When Bi14GeTcAs8S12 (P3m1) is calculated with DFT-HSE06, the calculated band gap is 0.93 eV.
When AlMnMo2Ti2Si2 (I4/m) is calculated with DFT-r2SCAN, the calculated band gap is 0.00 eV.
When Al3AsSe3 (Cmc21) is calculated with DFT-HSE06, the calculated band gap is 2.61 eV.
We ran DFT-HSE06 on Sc2RbCsO4 (P-6m2) and found that its calculated band gap is 4.11 eV.
We ran r2SCAN+rVV10 on Re2HfN6 (C2/m) and found that its calculated band gap is 0.74 eV.
As measured, NiLaO3 (phase not stated) has a band gap of 0 eV (metallic, no gap). We ran DFT-HSE06 on NiLaO3 (P21/m) and found that its calculated band gap is 2.45 eV.
Experiment gives Ga0.75Al0.25As (alloy, F-43m) a band gap of 1.81 eV (film, 300 K, direct, reflectivity). We ran DFT-HSE06 on luzonite AlGa3As4 and found that its calculated band gap is 1.66 eV.
We ran r2SCAN+rVV10 on Mo3W13S31 (R3m) and found that its calculated band gap is 0.54 eV.
When ZnMg4O5 (Cmc21) is calculated with DFT-HSE06, the calculated band gap is 4.42 eV.
We ran r2SCAN+rVV10 on RbCs3Te (Pm-3m) and found that its calculated band gap is 0.00 eV.
When Pa3TlO8 (P-3m1) is calculated with DFT-HSE06, the calculated band gap is 3.40 eV.
We ran r2SCAN+U on Nb2Mn4O9 (P-3c1) and found that its calculated band gap is 2.57 eV.
When BeAu2O4 (Fddd) is calculated with DFT-HSE06, the calculated band gap is 2.16 eV.
When TaLaSr2O6 (Pc) is calculated with DFT-HSE06, the calculated band gap is 5.76 eV.
When NaTh2S3 (P63/mmc) is calculated with DFT-r2SCAN, the calculated band gap is 0.00 eV.
When HgLi2SiC2 (I-42d) is calculated with DD-r2SCANH with spin-orbit coupling, the calculated band gap is 1.99 eV.
We ran DFT-r2SCAN on HfMgNa2Te4 (P2/m) and found that its calculated band gap is 0.61 eV.
We ran r2SCAN+rVV10 on Si4Se (Cmcm) and found that its calculated band gap is 0.13 eV.
In experiments on ScCu3S3 (trigonal, P-3), the band gap is 1.86 eV (thermal gap from conductivity). When ScCu3S3 (P-31m) is calculated with DFT-HSE06, the calculated band gap is 1.99 eV.
We ran HSE06 with spin-orbit coupling on HgMgTe2 (I-42d) and found that its calculated band gap is 1.34 eV.
In experiments on NaBiS2 (alloy, Fm-3m), the band gap is 1.4 eV (nanostructure, optical absorption). When sodium bismuth sulfide (P41212) is calculated with HSE06 with spin-orbit coupling, the calculated band gap is 0.85 eV.
When CaNaOF (P4/mmm) is calculated with DFT-HSE06, the calculated band gap is 5.16 eV.
We ran G0W0 with spin-orbit coupling on Be3ZnCd4S8 (P-4) and found that its calculated band gap is 3.70 eV.
When VHfO4 (C2/m) is calculated with DFT-HSE06, the calculated band gap is 2.65 eV.
We ran DFT-HSE06 on PaAlBr4Cl4 (I-4) and found that its calculated band gap is 3.49 eV.
We ran DFT-r2SCAN on Mo2HfO6 (P21/c) and found that its calculated band gap is 0.00 eV.
When CuAlTe2 (I-42d) is measured, the band gap is 2.06 eV. When copper aluminum ditelluride (P-4m2) is calculated with DFT-HSE06, the calculated band gap is 1.66 eV.
We ran DFT-HSE06 on GaBO3 (C2/c) and found that its calculated band gap is 5.74 eV.
When TaCoO4 (I41md) is calculated with DFT-r2SCAN, the calculated band gap is 1.39 eV.
We ran DFT-r2SCAN on antiperovskite Mg3AsN (Pm-3m) and found that its calculated band gap is 2.07 eV.
When GaNaGeO4 (R3) is calculated with DFT-HSE06, the calculated band gap is 5.07 eV.
We ran DFT-HSE06 on Y3Rb3Se4S2 (Cmcm) and found that its calculated band gap is 2.99 eV.